Simulation summary

Crystal, Symmetry, Case, expt., Functional, Remark, Result
Mn5PtPdNi3, #38, -, -, DFT-r2SCAN, -, DOS near E_F (about ±0.2 eV) 0.344 states/eV per atom; spin polarization near E_F -16.22 %; largest atomic spin magnetic moment 4.031 Bohr magnetons
In5GaNAs5, #8, pressurized to 6 GPa, -, DFT-PBEsol, -, DOS near E_F (about ±0.4 eV) 0.113 states/eV per atom
Cr2Se2ClI, #25, "+3% (001) biaxial strain, out-of-plane dimension fixed", -, DFT-r2SCAN, -, largest atomic spin magnetic moment 3.200 Bohr magnetons
N, C2/c, -, "N2 (Pa-3): optical gap = 8.5 eV (film, 6 K, VUV absorption)", HSE06+D3, -, calculated band-gap energy 9.62 eV
La2S2Te, I4/mmm, -, -, RPA@r²SCAN, -, formation enthalpy -2.01 eV/atom
RuRhNiAg, #35, -, -, DFT (LDA), doubtful: it includes the strain energy of another functional's geometry, formation enthalpy 0.40 eV/atom
Ru3Ni2Cu, #99, -, -, DFT-PBEsol, -, DOS near E_F (about ±0.2 eV) 1.222 states/eV per atom
half-Heusler TiPtGe, -, "(110) biaxial strain, ε = +1.2%", -, DFT (LDA), -, calculated band-gap energy 0.75 eV
YIrAl6, #123, -, -, PBEsol+SOC, -, DOS near E_F (about ±0.2 eV) 0.355 states/eV per atom
Cs2BaCd2Se4, #12, keeping the Cs2BaCd2Te4 lattice, -, PBEsol+D3(BJ), -, calculated minimum direct band gap 1.280 eV
BaSr2CaSb2O, #107, -, -, DFT-PBEsol, -, harmonic mean of the directional hole effective masses 0.235 m_e
Cd2SnGeAs4, #121, -, -, DFT-HSE06, -, calculated band-gap energy 0.00 eV